crystal & symmetry & system & functional & remark & result & experimental value \\
\hline
trigonal rubidium mercury thallium chloride (RbHgTlCl₆) & P312, #149 & on the lattice of CsHgTlCl6 & DFT-HSE06 & - & calculated minimum direct band gap 3.376 eV; c11 19.79 GPa; c12 17.27 GPa; c13 4.62 GPa; c33 10.02 GPa; c44 2.68 GPa & - \\
orthorhombic ordered CdS₀.₆Te₀.₄ & Imm2, #44 & +1.5% biaxial strain in the (010) plane & DFT-r2SCAN & - & calculated minimum direct band gap 0.714 eV & - \\
cubic tungsten oxide (WO₃) & Pm3̄m, #221 & - & r2SCAN0 & - & calculated minimum direct band gap 3.806 eV & WO3 (P21/c): smallest direct gap = 3.5 eV (direct optical gap, photoelectrochemical) \\
CH6BF4N3 & R3m & - & r2SCAN+D3(BJ) & - & calculated minimum direct band gap 6.325 eV & optical gap = 6.42 eV (UV transmission cut-off edge) \\
orthorhombic Ag1 C4 N3 & Ima2, #46 & +1.6% biaxial strain in the (010) plane, other dimensions held & TASK & - & calculated minimum direct band gap 4.306 eV & - \\
monoclinic indium gallium aluminum phosphide (In₃Ga₂AlP₆) & Pm, #6 & +2.25% shear strain between [010] and [100] & HSE06@PBE & - & calculated minimum direct band gap 1.860 eV & - \\
rhombohedral As2 Ga4 In3 P5 & R3m, #160 & +3% biaxial strain in the (0001) plane & TASK & - & calculated minimum direct band gap 0.993 eV & - \\
rhombohedral indium gallium aluminum nitride (InGa₄Al₂N₇) & R3m, #160 & - & DFT-r2SCAN & - & calculated minimum direct band gap 1.238 eV & - \\
monoclinic tin lead mercury sulfide (Sn₂Pb₂HgS₅) & Cm, #8 & - & DFT-HSE06 & - & calculated minimum direct band gap 0.858 eV & - \\
cubic magnesium titanium oxide (Mg₆TiO₈) & Fm3̄m, #225 & +2% uniaxial strain along [001] & DFT-HSE06 & - & calculated minimum direct band gap 5.576 eV; harmonic mean of the directional hole effective masses 1.845 m0; strain energy Es 2.391 meV atom⁻¹; uniaxial stress (tension positive) 3.747 GPa & - \\
cubic Ne & Fm3̄m, #225 & at 4 GPa & HSE06+D3 & - & calculated minimum direct band gap 15.48 eV; polycrystalline shear modulus in the Voigt-Reuss-Hill approximation 7.81 GPa; E_VRH 21.08 GPa; c11 28.45 GPa; c12 20.56 GPa; c44 12.32 GPa & Ne (solid, Fm-3m) at ambient pressure: band gap = 21.42 eV (exciton absorption spectrum) \\
trigonal Al3 As4 In3 Sb2 & P3m1, #156 & - & DFT-HSE06 & - & calculated minimum direct band gap 0.831 eV; median ħω of optical transitions 4.348 eV & - \\
rhombohedral yttrium scandium oxide (Y₃ScO₆) & R3̄, #148 & - & DD-r2SCANH & - & calculated minimum direct band gap 7.160 eV & - \\
Rb3Cl2Br & P-3m1 & - & DFT-PBEsol & - & calculated minimum direct band gap 4.425 eV & - \\
trigonal mercury oxide (HgO) & P3₂21, #154 & +2% uniaxial strain along [11-20] & DD-PBE0 & - & calculated minimum direct band gap 2.971 eV & - \\
monoclinic As1 P2 Se6 Tl1 & P2₁, #4 & on the lattice of TlAsP2S6 & DFT-r2SCAN & - & calculated minimum direct band gap 1.112 eV & - \\
monoclinic Au2 Mg1 S2 Se2 Si1 & C2, #5 & - & LDA+SOC & - & calculated minimum direct band gap 1.815 eV & - \\
rhombohedral Ca3 O6 Se1 & R3̄, #148 & - & DD-r2SCANH & - & calculated minimum direct band gap 6.571 eV & - \\
monoclinic C₁₀H₁₂N₂ & P2₁/c, #14 & - & GW (G0W0@r2SCAN) & - & calculated minimum direct band gap 6.520 eV & - \\
hexagonal Kr & P6₃/mmc, #194 & at 2 GPa & HSE06+D3 & - & calculated minimum direct band gap 8.849 eV; harmonic mean of the directional hole effective masses 1.566 m0 & Kr (solid, Fm-3m) at ambient pressure: band gap = 11.7 eV \\
orthorhombic cesium yttrium mercury selenide (CsYHgSe₃) & Cmcm, #63 & +1.5% uniaxial strain along [010] & evGW0@r2SCAN & - & calculated minimum direct band gap 2.689 eV & unstrained CsYHgSe3 (orthorhombic, Cmcm): optical gap = 2.54 eV (single crystal, (001) face) \\
orthorhombic thallium fluoride (TlF) & Cmcm, #63 & - & DFT (LDA) & - & calculated minimum direct band gap 1.962 eV & - \\
trigonal H2 O6 P2 Zr1 & P3̄m1, #164 & -0.8% biaxial strain in the (0001) plane & rev-vdW-DF2 & - & calculated minimum direct band gap 4.377 eV & - \\
half-Heusler LiInSi & - & - & DFT (LDA) & doubtful: the gap is so narrow that the bands may be crossed or inverted & calculated minimum direct band gap 0.473 eV & - \\
monoclinic bismuth tantalum oxide (BiTaO₄) & P2/c, #13 & - & DFT (LDA) & - & calculated minimum direct band gap 2.663 eV & BiTaO4 (P-1): band gap = 3.06 eV (powder, UV-vis diffuse reflectance) \\
cubic K₂SnCl₆ & Fm3̄m, #225 & +1% biaxial strain in the (001) plane & DFT-PBEsol & - & calculated minimum direct band gap 2.336 eV & - \\
monoclinic indium aluminum gallium sulfide (In₂AlGaS₄) & C2, #5 & - & DFT-HSE06 & - & calculated minimum direct band gap 1.294 eV & - \\
rhombohedral Ge1 O8 Rb2 Se2 & R3̄m, #166 & - & evGW0@r2SCAN & - & calculated minimum direct band gap 5.783 eV & - \\
C11H12FIN4O3 & P1 & at 2 GPa & r2SCAN+D3(BJ) & - & calculated minimum direct band gap 3.139 eV & - \\
monoclinic C₈H₈BrNS₂ & P2₁, #4 & - & HSE06+D3(BJ) & - & calculated minimum direct band gap 2.547 eV & - \\
monoclinic O5 Se1 Sn1 & C2/c, #15 & - & optB88-vdW & - & calculated minimum direct band gap 1.897 eV & - \\
tetragonal As2 Ge1 Mg1 & I4̄2d, #122 & - & DFT-r2SCAN & - & calculated minimum direct band gap 1.194 eV & - \\